formula	space group	system	method	remark	result	experiment
SnSi₂Ge₃	I4̄m2	under biaxial strain of +0.75% in the (001) plane	PBEsol	-	lowest optical-branch frequency at the BZ center (negative for an imaginary mode) 61.16 cm^-1	-
MoWS₂Se₂	P6̄m2	under biaxial strain of +3% in the (0001) plane	GFN1-xTB (tight binding)	doubtful: it relaxed to a cell whose proportions differ from the given one's by over 8%	calculated E_gap 0.1 eV	MoWS2Se2 (alloy, P63/mmc): optical gap 1.74 eV (nanostructure, UV-Vis absorbance)
monoclinic Nb6C5	C2/m	+2.4% uniaxial strain along [100]	PET-OMat-S (machine-learned potential)	-	elastic strain energy 7.210 meV/atom; uniaxial normal stress (compression negative) 7.768 GPa	-
bcc gold	-	-	PBEsol	-	Fermi velocity averaged over the Fermi surface 13.94 10⁵ m/s	-
Ta2Se5	Cmmm	-	r2SCAN+rVV10	-	D(E) averaged from about 0.2 eV below to about 0.2 eV above EF 0.569 states/eV per atom	-
Zn2SeTe	P-4m2	+2% uniaxial strain along [110]	PBE	-	mean ε_trans -0.682 %	-
VCu₃Se₂S₂	Cmm2	under biaxial strain of +2.4% in the (010) plane	PBE	-	electron band mass 1.66 m_0	-
AlCuAg₂	I4̄m2	-	rVV10	-	ΔHf 0.0 eV atom⁻¹	-
Al₂PtRh	P4/mmm	-	PBEsol	without LO-TO splitting	maximum zone-center phonon frequency (no LO-TO splitting) 391 cm^-1	-
Pb₃Ge₅	Pm	-	PET-OMat-S (machine-learned potential)	-	ΔHf 0.2 eV atom⁻¹	-
MnMgCaO₄	Fmm2	-	PBEsol	-	maximum local spin moment 2.490 Bohr magnetons	-
Au₂FeSiS₄	-	two-dimensional structure	PBE	-	ionization energy 5.0 eV	-
ordered Ga₀.₅Al₀.₅As	Pmn2₁	-	PBE	-	calculated E_gap 0.9 eV	-
magnesium germanium nitride (MgGeN₂)	R3̄m	-	PET-MAD-S 1.6 (machine-learned potential)	-	lowest optical-branch frequency at the BZ center (negative for an imaginary mode) 224.2 cm^-1	-
Mo2S3Se	P-6m2	P-6m2 order with 20% unlike pairs	GFN1-xTB (tight binding)	doubtful: it relaxed to a cell whose proportions differ from the given one's by over 8%	energy relative to the ordered P3m1 structure 2.298 meV/atom	-
lanthanum scandate (LaScO₃)	P3m1	-	PBE	doubtful: it includes the strain energy of another functional's geometry	ΔHf -3.3 eV atom⁻¹	-
LaNi2As2	I4/mmm	at 1.5 GPa	PBE	-	D(E) averaged from about 0.2 eV below to about 0.2 eV above EF 0.446 states/eV per atom	-
Hf₃Pb₃N₈	Imm2	-	HSE06	-	calculated E_gap 0.6 eV	-
AlGaInAs₃	Imm2	+3% biaxial strain parallel to (100), zero out-of-plane strain	PBE	-	elastic strain energy 17.91 meV/atom; mean biaxial stress (tension positive) 3.672 GPa	-
InAlSe3	P63/mmc	-	PBE+D3(BJ)	-	ΔHf -0.6 eV atom⁻¹	-
WSe3	P6/mmm	-	PBE	-	D(E) averaged from about 0.4 eV below to about 0.4 eV above EF 0.744 states/eV per atom; isotropic shear modulus μ (Hill approximation) 29.31 GPa; Young's modulus E in the Hill approximation 75.07 GPa; C11 116.9 GPa; C12 30.25 GPa; C13 17.94 GPa	-
ordered W₀.₇₅Mo₀.₂₅Se₂	Pmm2	+0.8% [100] uniaxial strain	rev-vdW-DF2	doubtful	electron band mass 0.75 m_0	-
Ge3Si3N8	Pm	+2% biaxial strain in the (010) plane	PBEsol	-	mean biaxial stress (tension positive) 9.027 GPa	-
Ti3CrCN3	Cm	-2% uniaxial strain along [001]	PBEsol	-	cell volume per atom 9 A^3/atom	-
InGa2N3	I-4m2	+2% biaxial strain in the (001) plane	CHGNet 0.3.0 (machine-learned potential)	-	elastic strain energy 3.048 meV/atom; mean biaxial stress (tension positive) 1.844 GPa	-
ordered NiGe₀.₂₅Si₀.₇₅	R3	under biaxial strain of +1% in the (0001) plane	PBE	-	out-of-plane strain normal to (0001) -1.073 %	-
SnTiCd₂O₆	R3	under biaxial strain of +1% in the (0001) plane	r2SCAN	-	elastic strain energy 2.471 meV/atom; mean biaxial stress (tension positive) 3.282 GPa	-
tungsten(VI) oxide (WO₃)	P4̄2₁m	-	HSE06@PBE	-	calculated minimum direct band gap 2.714 eV	WO3 (P21/c): smallest direct gap 3.5 eV (direct optical gap, photoelectrochemical)
Os₂TiHfAs₂	Amm2	under biaxial strain of +0.5% in the (100) plane	LDA	-	elastic strain energy 0.762 meV/atom; mean biaxial stress (tension positive) 1.679 GPa	-
Pd₄Ba₂PAs₃	P4mm	-	PBE	doubtful	D(E) averaged from about 0.2 eV below to about 0.2 eV above EF 0.406 states/eV per atom	-
BiGaAu₂Gd₂	P6̄m2	-	PBE	-	total density of states (TDOS) at EF 0.600 states/eV per atom; degree of spin polarisation around EF -18.26 %; maximum local spin moment 7.001 Bohr magnetons	-
YBa2Cu3O7	Pmmm	-0.5% biaxial strain in the (001) plane	r2SCAN	-	unit cell dimension a 3.792 Å; b 3.854 Å; c 11.69 Å; theoretical density 6.476 g/cm^3; average nearest-neighbor distance 2.066 Å; shortest bond length from O to its first coordination sphere 1.853 Å	YBa2Cu3O7 (Pmmm): a = 3.821, b = 3.885, c = 11.676 Å (diffraction, on the paper's own axes); unstrained YBa2Cu3O7 (Pmmm): density 6.3 g/cm³ (oxygen content 7-x)